Computed values

compound & symmetry & case & theory & remark & ω_max(Γ) [cm⁻¹] & experiment \\
\hline
tetragonal SrPbZr2O6 & I-42m & -3% equibiaxial strain in (001) & MACE-MPA-0 (machine-learned potential) & without LO-TO splitting & 793 & - \\
monoclinic ordered Ba0.5Sr0.5Al4 & C2/m & - & PET-OMAD-S (machine-learned potential) & without LO-TO splitting & 347 & - \\
trigonal CsAu3PCl & P3m1 & - & DFT (PBE) & without LO-TO splitting & 362 & - \\
hexagonal Y2ScAlO6 & P-6m2 & - & MACE-MPA-0 (machine-learned potential) & without LO-TO splitting & 812 & - \\
orthorhombic InGaAlP3 & Imm2 & +1% equibiaxial strain in (001) & DFT (PBEsol) & without LO-TO splitting & 418 & - \\
rhombohedral Tl3AsS3 & R3m & -1% equibiaxial strain in (11-20) & DFT (PBEsol) & without LO-TO splitting & 343 & unstrained Tl3AsS3 (R3m): highest zone-centre phonon = 357 cm⁻¹ (powder, 77 K, infrared absorption) \\
monoclinic Ni3Cu5 & Cm & - & EAM (force field) & without LO-TO splitting & 270 & - \\
Ni4GeSi3 & Pm & - & SevenNet-l3i5 (machine-learned potential) & without LO-TO splitting & 362 & - \\
trigonal In2AlSb3 & P3m1 & using the Ga2AlSb3 cell parameters & DFT (PBE) & without LO-TO splitting & 346 & - \\
zinc blende MgO & - & using the ZnO cell parameters & DFT (PBEsol) & without LO-TO splitting & 507 & unstrained MgO (rocksalt, Fm-3m): highest zone-centre phonon = 401 cm⁻¹ (powder, IR absorption) \\
orthorhombic PtSi & - & - & PET-OMat-S (machine-learned potential) & without LO-TO splitting & 407 & - \\
tetragonal Hf2Ag & I4/mmm & - & DFT-LDA & without LO-TO splitting & 163 & - \\
trigonal Li2SnN2 & P-3m1 & under uniaxial strain of +1% in the [0001] direction & DFT (PBEsol) & without LO-TO splitting & 573 & - \\
tetragonal CaZrO2Se & P4/mmm & - & DFT (PBEsol) & without LO-TO splitting & 450 & - \\
ZrMnCu2 & P4mm & - & PET-OMat-S (machine-learned potential) & without LO-TO splitting & 234 & - \\
tetragonal ordered W0.5Mo0.5O3 & P4mm & - & vdW-DF2 & without LO-TO splitting & 955 & - \\
monoclinic TaW5Mo2 & Pm & - & MACE-MPA-0 (machine-learned potential) & without LO-TO splitting & 234 & - \\
L12 NbCo3 & Pm-3m & - & DFT (PBEsol) & without LO-TO splitting & 267 & - \\
cubic SrTiO3 & - & +0.8% equibiaxial strain in (001) & DFT (PBE) & without LO-TO splitting & 509 & unstrained SrTiO3 (cubic perovskite, Pm-3m): highest zone-centre phonon = 546 cm⁻¹ (earlier experimental reports) \\
Y2O3 & R-3c & +1.5% biaxial strain in the (0001) plane & DFT (PBE) & without LO-TO splitting & 548 & unstrained Y2O3 (Ia-3): highest zone-centre phonon = 592 cm⁻¹ (powder, Raman) \\
rock-salt HfN & Fm-3m & - & RPBE & without LO-TO splitting & 461 & - \\
tetragonal Pb2ZrRuO6 & P4/mmm & - & DFT (PBE) & without LO-TO splitting & 696 & - \\
rhombohedral CuZnO2 & R3m & - & MACE-MPA-0 (machine-learned potential) & without LO-TO splitting & 444 & - \\
trigonal Te & P3121 & +1.5% biaxial strain in the (11-20) plane, other dimensions held & PET-MAD-S 1.6+D3(BJ) (machine-learned potential) & without LO-TO splitting & 136 & unstrained Te (P3221): highest zone-centre phonon = 142 cm⁻¹ (Raman) \\
Ge7Si & Pmm2 & +3% biaxial strain in the (100) plane & PET-MAD-S 1.6 (machine-learned potential) & without LO-TO splitting & 369 & - \\
orthorhombic LiAgCu & Imma & - & DFT (PBEsol) & without LO-TO splitting & 348 & - \\
orthorhombic Co2TiAg & Pmm2 & - & MACE-MPA-0 (machine-learned potential) & without LO-TO splitting & 243 & - \\
monoclinic ZrSSe & C2/m & - & PBE+D3(BJ) & without LO-TO splitting & 311 & - \\
monoclinic FeTaO4 & P2_1/c & - & PET-OMat-S (machine-learned potential) & without LO-TO splitting & 834 & - \\
In7GaAsSb7 & Cm & - & PET-OMat-S (machine-learned potential) & without LO-TO splitting & 213 & - \\
Li2TaNbO6 & R3 & - & MACE-MPA-0 (machine-learned potential) & without LO-TO splitting & 877 & - \\
monoclinic AsPSe3 & C2/m & - & r2SCAN+rVV10 & without LO-TO splitting & 353 & - \\